First-principles data

- ordered Sn0.5Ge0.5HfO4 (#3): SevenNet-l3i5 (machine-learned potential) cell volume per atom 12 Å³ per atom
- Ta2O5 (tantalum pentoxide) (#55): LDA cell volume per atom 17 Å³ per atom [expt.: Ta2O5 (Pmmm): volume 12.73 Å³/atom (diffraction)]